First-principles data

- V2Te2O9 (space group Fdd2, #43), bismuth substitutional on tellurium: r²SCAN, against HSE06's band edges defect's donor level, below the conduction-band bottom 2.56 eV, defect's acceptor level, above the valence-band top 1.03 eV, defect's deepest level, from the nearer band edge 1.03 eV
- Fe5Ga3 (space group Fmm2, #42): r2SCAN meta-GGA volume 12.7 Å³ per atom
- Ag2HgSiSe4 (001) (space group I-42m, #121): r2SCAN meta-GGA ionization energy 5.10 eV
- Ca3Cu4Sn4 (space group Immm): r2SCAN meta-GGA formation energy -0.39 eV per atom
- MgZn3Te4 (113) (space group P-4m2, #115): r²SCAN+rVV10 surface energy 0.50 J/m²
- Sc3Co4P4 (space group Immm, #71): r2SCAN meta-GGA density 5.72 g/cm³, energy above competing phases 34 meV/atom, cohesive energy 5.10 eV/atom, states at Fermi level 0.36 per eV per atom
- AgZnInSe3 (space group C2221, #20), carriers: both: HSE06 with spin-orbit coupling where it matters, at 300 K density-of-states mass of the electrons in HSE06 0.11 mₑ, density-of-states mass of the holes in HSE06 0.61 mₑ
- Ti2VRh5 (space group Pbam, #55): r2SCAN meta-GGA (remark: the magnetic order is undecided) magnetic moment 0.01 μB per atom
- zinc-blende CdS (space group F-43m), (110) surface: r²SCAN+rVV10 semilocal ionisation energy 6.30 eV, semilocal electron affinity 4.81 eV; vs experiment: CdS (P63mc): electron affinity = 432 kJ/mol (300 K); CdS (phase not stated): ionisation energy = 6.7 eV (single crystal, (110) face, 1x1 surface)
- Ba3PdCd3 (100) (space group C2/m, #12): r2SCAN meta-GGA surface energy 0.51 J/m²
- NaBa3Ir2O9 (space group P63/mmc, #194): r2SCAN meta-GGA volume 14.5 Å³ per atom; vs experiment: volume = 14.50 Å³/atom (diffraction)
- CaRu6P4 (space group P-6m2, #187): r2SCAN meta-GGA shear modulus 108 GPa, Young's modulus 282 GPa
- Mg14Ga2O17 (space group Fmm2): r²SCAN+U density 3.92 g/cm³
- MgCu2Ga3 (space group Immm, #71): r2SCAN meta-GGA formation energy -0.11 eV per atom
- Ba3Au3Zn (space group Imm2, #44): r2SCAN meta-GGA bulk modulus 34 GPa
- Ga4GeSb2Se (space group I-42m, #121): r2SCAN meta-GGA volume 26.3 Å³ per atom
- Th5Pb4 (space group P63/mcm), (30-34) surface: r2SCAN meta-GGA surface energy 1.12 J/m²
- Fe3Ir5 (221) (space group Cmmm, #65): the study of a molecule's splitting in DFT (r²SCAN, on a path from the gas that only a learned potential relaxed) (remark: on (221)) barrier to splitting gaseous H2 in r2SCAN 0 eV
- Ti4ZnAl11 (space group P4/mmm): r2SCAN meta-GGA shear modulus 83 GPa, Young's modulus 201 GPa
- Ba3Sb2O6 (space group P-1), start: r²SCAN: G0W0 from r²SCAN least direct gap by G0W0 from r2SCAN 4.86 eV, excess of the least direct gap over the band gap by G0W0 from r2SCAN 0.06 eV
- LaMoO4 (021) (space group C2/c, #15): r2SCAN meta-GGA surface energy 0.85 J/m²
- DyCoB (space group P4/nmm): r²SCAN+rVV10 shear modulus 69 GPa, Young's modulus 168 GPa
- Ag3InF6 (space group P21/c, #14): HSE06 hybrid DFT (remark: relaxed again to a c axis 9% longer than its try's) bulk modulus in HSE06 46 GPa, shear modulus in HSE06 10 GPa, Young's modulus in HSE06 28 GPa
- YAl7N8 (space group Cm), Co on Al's site: r²SCAN, against HSE06's band edges defect's donor level, below the conduction-band bottom 3.50 eV, defect's acceptor level, above the valence-band top 2.10 eV, defect's deepest level, from the nearer band edge 2.10 eV, peak of the defect's emission 1.87 eV, defect's classical barrier to capture 1.55 eV